Computed values

Q: What does DFT-r2SCAN give for Nb$_2$InK$_3$O$_8$ (P$\bar{3}$m1, no. 164)?
A: The hole mass (harmonic mean over directions) is 2.463 m_e.

Q: What does DFT (LDA) give for Sr$_4$SiGeO$_8$ (F222, no. 22)?
A: The calculated band gap is 3.50 eV.

Q: What does r2SCAN+D3(BJ)-ATM give for C49 titanium disilicide (+3% [001] uniaxial strain)?
A: The density of states within about 0.2 eV of the Fermi level is 0.251 states/eV per atom, the energy relative to the unstrained cell is 10.98 meV/atom and the uniaxial stress, positive in tension is 8.312 GPa.

Task: estimate the DFT-PBEsol result for SnGaSb (P$\bar{3}$m1, no. 164) (-3% [1$\bar{1}$00] uniaxial strain) (remark: without LO-TO splitting).
Answer: top optical phonon 240 cm⁻¹

Task: estimate the DFT-PBEsol result for PtNiNb$_6$ (Pm$\bar{3}$, no. 200).
Answer: bulk modulus 210 GPa

Q: What does DFT-HSE06 give for SbRuF$_6$ (R$\bar{3}$, no. 148) (remark: doubtful: it relaxed to a cell whose proportions differ from the given one's by over 8%)?
A: The largest spin moment on one atom is 0.752 μB.

Q: What does DFT-PBEsol give for MnTe (manganese monotelluride) (Cmc2$_1$, no. 36) ((100) in-plane biaxial strain of +2.4%)?
A: The highest zone-centre vibration of the computed cell is 195.5 cm⁻¹, the largest spin moment on one atom is 4.162 μB, the energy relative to the unstrained cell is 5.579 meV/atom and the mean in-plane stress, positive in tension is 1.312 GPa.
Measurements on unstrained MnTe (NiAs type, P63/mmc) find an ordered moment of 5 μB (for Mn).

Task: estimate the PET-OMat-S (machine-learned potential) result for Ni$_5$Zr (Cmmm, no. 65).
Answer: energy of formation -0.26 eV per atom
Experimentally, Ni5Zr (F-43m) has a formation enthalpy of -209.9 kJ/mol, or -0.3625 eV/atom (powder, calorimetry).

Q: What does DFT-PBEsol give for rutile plumbic oxide ((100)-plane biaxial strain: +2.4%, cell clamped out of plane)?
A: The mean distance to the nearest neighbour is 2.209 Å, the shortest distance from O to its first shell of neighbours is 2.209 Å and the longest distance from O to its first shell of neighbours is 2.220 Å.

Task: estimate the DFT-r2SCAN result for Sn$_2$Ag$_2$Ba (I4/mmm, no. 139) ((100) in-plane biaxial strain of -0.75%).
Answer: volume 26.8 Å³ per atom
In the lab, unstrained Sn2Ag2Ba (I4/mmm) shows a volume of 26.26 Å³/atom (diffraction).

Q: What does MACE-MPA-0 (machine-learned potential) give for BaHN (Cmcm, no. 63)?
A: The volume is 18.7 Å³ per atom.

Q: What does DFT-HSE06 give for AlInPAs (Pmm2, no. 25) (+1.5% [001] uniaxial strain)?
A: The longest distance from As to its first shell of neighbours is 2.613 Å and the mean transverse strain is -0.493 %.

Task: estimate the DFT-PBEsol result for Cs2TaOBrCl4 (I4mm) (remark: without LO-TO splitting).
Answer: top optical phonon 908 cm⁻¹

Q: What does EAM (force field) give for CuPtMo$_2$ (Pmm2, no. 25)?
A: The lowest optical phonon at the zone centre (negative if imaginary) is 55.20 cm⁻¹.

Task: estimate the PET-OMat-S (machine-learned potential) result for Al$_4$Co (R$\bar{3}$m, no. 166) (remark: without LO-TO splitting).
Answer: top optical phonon 354 cm⁻¹

Q: What does SevenNet-0 (machine-learned potential) give for ordered Cd0.2Hg0.8S0.2Se0.2Te0.6 (Cm)?
A: The volume is 33.4 Å³ per atom.

Q: What does TASK give for Zn$_2$HgMgS$_4$ (P$\bar{4}$m2, no. 115)?
A: The mean electron mass is 0.28 electron masses.

Task: estimate the rVV10 result for SnAs$_2$O$_6$F$_2$ (P$\bar{3}$m1, no. 164) (remark: without LO-TO splitting).
Answer: top optical phonon 937 cm⁻¹

Task: estimate the SG4 result for GaIn$_5$P$_4$Sb$_2$ (C222, no. 21).
Answer: elastic Debye temperature 249.4 K

Task: estimate the MS-B86bl result for Sn$_2$Ag (Fm$\bar{3}$m, no. 225) ((111) in-plane biaxial strain of +1.6%) (remark: doubtful).
Answer: energy relative to the unstrained cell 1.539 meV/atom

Task: estimate the DFT-PBEsol result for SnTiZn$_2$O$_6$ (R3, no. 146) (at the lattice parameters of Zn$_2$TiGeO$_6$) (remark: without LO-TO splitting).
Answer: top optical phonon 796 cm⁻¹

Q: What does PET-OMat-S+D3(BJ) (machine-learned potential) give for Ga$_4$PSb$_3$ (P$\bar{4}$m2, no. 115)?
A: The energy of formation is -0.12 eV per atom.

Q: What does HISS give for Ga$_2$V$_2$Y (I4/mmm, no. 139) (under 5 GPa pressure)?
A: The volume is 16.6 Å³ per atom.

Q: What does HSEsol give for MnTe$_2$ (manganese ditelluride) (P6$_3$/mmc, no. 194) (remark: not the ground state)?
A: The largest spin moment on one atom is 4.128 μB.
Experimentally, MnTe2 (pyrite, Pa-3) has an ordered moment of 5 μB (for Mn).